First-principles data

* NaBa3N (P63/mmc), O substituting for N, 1 in 6: DFT (r2SCAN) ΔE_sub -3.39 eV
* ordered Hf0.75Zr0.25S2 (C2/m, #12), 2D sheet, 2-layer slab: PBE+D3(BJ) calculated direct band gap 1.071 eV
* HgMg3Zn2S4Se2 (Cm): r2SCAN+D4 reciprocal of the direction-averaged inverse hole effective mass 0.543 m0
* Li2TaNbO6 (R3, #146), neutral V_Ta center, 40 atoms/cell: DFT (PBE) total spin magnetic moment of the cell 4.999 Bohr magnetons, largest atomic spin magnetic moment 0.821 Bohr magnetons
* Sc3InAl2N6 (C2): DFT (r2SCAN) unit-cell edge length a 5.392 angstrom, cell length b 9.281 angstrom, c-axis length 5.405 angstrom
* Li3YBi2 (P-3m1, #164), (10-10) surface, 8.1 Å slab: PET-OMAD-S (machine-learned potential) specific surface energy 0.84 J/m2
* GaAlPSb (R3m, #160), neutral V_Al center, 28-atom supercell, -2.25% in-plane biaxial strain, (0001)-oriented in the ordered crystal's frame: AM05 DOS within ~0.4 eV of EF 0.154 states/eV per atom
* Mg2Ni (I4/mcm, #140): MACE-MPA-0 (machine-learned potential) atomic volume 17.4 Å³ per atom [expt.: Mg2Ni (P6222): volume = 17.25 Å³/atom (diffraction)]
* TiTaRu2 (Pmma, #51), (100) surface, 8.9 Å slab: MACE-MPA-0 (machine-learned potential) specific surface energy 2.00 J/m2
* ordered Sb2S1.5Te1.5 (Cm, #8), 2D sheet, 2-layer slab: HSE06@PBE (remark: doubtful) CBM depth below vacuum 5.15 eV
* CoFe3 (P4/mmm, #123), (110) surface, 4.0 Å slab: DFT (PBEsol) DOS within ~0.2 eV of EF 1.014 states/eV per atom, spin polarization near EF -61.05 %, largest atomic spin magnetic moment 2.635 Bohr magnetons
* Hf2GeSiO8 (Pm, #6): vdW-DF2 calculated band-gap energy 1.70 eV